Calculated properties

| crystal | space group | case | method | result | lab value |
|---|---|---|---|---|---|
| Co2RhRu | #12 | - | PBE | formation energy from the elements 0.14 eV atom⁻¹ | - |
| YAlO3 (yttrium orthoaluminate) | #167 | uniaxially strained by +0.5% along [0001] | PET-OMat-S (machine-learned potential) | cell volume per atom 10.4 Å^3/atom | unstrained YAlO3 (P63/mmc): volume = 12.34 Å³/atom (diffraction) |
| Mo3Ir | Pmm2 | - | LAK | electronic density of states near the Fermi level (within about 0.2 eV) 0.951 states/eV per atom | - |
| SrGa2 (strontium digallide) | #191 | uniaxially strained by -4.5% along [1-100] | r²SCAN | a-axis lattice constant 4.175 Å; c-axis lattice parameter 4.813 Å; density 5.052 g/cm³; average distance from each atom to its closest neighbor 2.731 Å; minimum first-shell distance around Ga 2.412 Å; maximum first-shell bond length around gallium 2.462 Å | unstrained SrGa2 (AlB2 type, P6/mmm): a = 4.344, c = 4.732 Å |